[TPSSh] Au₂ZnSiSeTe₃ (space group P1): calculated Eg^dir = 1.280 eV
[HSE06+D3] BiAsSe2Te (space group R-3m), on the lattice of BiSbSe2Te: calculated Eg^dir = 1.009 eV
[HSE06] BeMgHgSe₃ (space group Cm): calculated Eg^dir = 2.135 eV
[B3LYP] Fr₂AsOF₅ (space group I4mm), at 4.5 GPa: calculated Eg^dir = 5.494 eV
[SCAN] In₂Al₃As₄Bi (space group I-4m2): calculated Eg^dir = 0.498 eV
[TASK] Cs₂AuBi (space group Cmcm), -1.5% biaxial strain in the (001) plane: calculated Eg^dir = 1.966 eV
[evGW0@r²SCAN] Bi2Se2Te (space group Pm): calculated Eg^dir = 0.762 eV [experimental value: Bi2Se2Te (alloy, R-3m): band gap = 0.25 eV (ARPES at 10-80 K)]
[PBEsol] LiS (space group P6₃/mmc), +3% biaxial strain in the (0001) plane: calculated Eg^dir = 1.268 eV
[HSE06+D3] Ga2Te2ClBr (space group Cm): calculated Eg^dir = 2.196 eV, hole eff. mass (directional harmonic avg.) = 0.428 m0
[PBEsol] SrScAgTe₃ (space group P2₁/m): calculated Eg^dir = 0.358 eV
[GW (G₀W₀@r²SCAN)] Ga₅N₂P₂As (space group Imm2), +1% uniaxial strain along [010]: calculated Eg^dir = 1.466 eV
[PBEsol] PbHg₂SeTe₂ (space group P3m1) (remark: doubtful: the gap is so narrow that the bands may be crossed or inverted): calculated Eg^dir = 0.218 eV
[DD-r²SCANH] CB₄Cl₆O (space group R3m), at 0.5 GPa: calculated Eg^dir = 7.444 eV
[HSE06+D3(BJ)] WMoAs₂Br₂ (space group P3m1), +2% biaxial strain in the (0001) plane, other dimensions held: calculated Eg^dir = 1.474 eV
[LDA] C2H6Cl5TaTe (space group Cmc21), at 3 GPa: calculated Eg^dir = 1.509 eV
[HSE06] 6H-ZnS (space group P6₃mc), +3% uniaxial strain along [11-20], other dimensions held: calculated Eg^dir = 3.163 eV, hole eff. mass (directional harmonic avg.) = 0.444 m0, E_strained − E_unstrained = 5.315 meV per atom, uniaxial stress (tension positive) = 3.353 GPa [experimental value: unstrained ZnS (6H, P63mc): band gap = 3.84 eV; unstrained ZnS (phase not stated): hole mass = 0.57 m_e (weighted average)]
[HSE06] BaSr₂CaHf₂Ti₂O₁₂ (space group R3m): calculated Eg^dir = 4.054 eV
[PBEsol] KNaTa2O6 (space group Amm2): calculated Eg^dir = 2.320 eV
[PBEsol+SOC] Ba₃SiS₄O (space group R3m), at 0.5 GPa: calculated Eg^dir = 2.763 eV
[DD-PBE0] C₆H₁₂O₆Re₂S₂ (space group P-1), at 2 GPa: calculated Eg^dir = 4.174 eV
[GW (G₀W₀@PBEsol)] ZnGa₂Se₄ (space group Fd-3m): calculated Eg^dir = 1.365 eV [experimental value: ZnGa2Se4 (defective stannite, I-42m): band gap = 2.32 eV (single crystal, 298 K, optical absorption)]
[HSE06] RbNa₂Au₃BiSb (space group R3m): calculated Eg^dir = 0.777 eV
[LDA] BaSrAgP (space group F-43m) (remark: doubtful: the gap is so narrow that the bands may be crossed or inverted): calculated Eg^dir = 0.469 eV
[r²SCAN] MgZn3Hg2Te6 (space group C2): calculated Eg^dir = 1.077 eV
[HSE06] Fr₂NiH₄ (space group I4/mmm), at 1.5 GPa: calculated Eg^dir = 2.774 eV, median optical excitation energy = 9.348 eV
[HSE06] Ba2SnBi2 (space group Cmc21): calculated Eg^dir = 0.595 eV
[GW (G₀W₀@r²SCAN)] CH₃F (space group P2₁/c): calculated Eg^dir = 11.67 eV
[mBJ] SrGeS₂O₈ (space group R-3m): calculated Eg^dir = 5.290 eV
[HSE06] PbPtO₃ (space group Cmcm): calculated Eg^dir = 1.831 eV
[DD-RSH-CAM] C₆H₁₂ (space group P2₁/c): calculated Eg^dir = 10.81 eV
[HLE17] chalcopyrite MgSiAs₂, -3% biaxial strain in the (100) plane: calculated Eg^dir = 1.935 eV [experimental value: unstrained MgSiAs2 (I-42d): band gap = 1.83 eV]
[HSE06] α-Ga₂O₃ (space group R-3c), +6.75% shear strain between [11-20] and [1-100]: calculated Eg^dir = 4.652 eV, median optical excitation energy = 11.88 eV [experimental value: unstrained Ga2O3 (α (corundum), R-3c): smallest direct gap = 5.3 eV]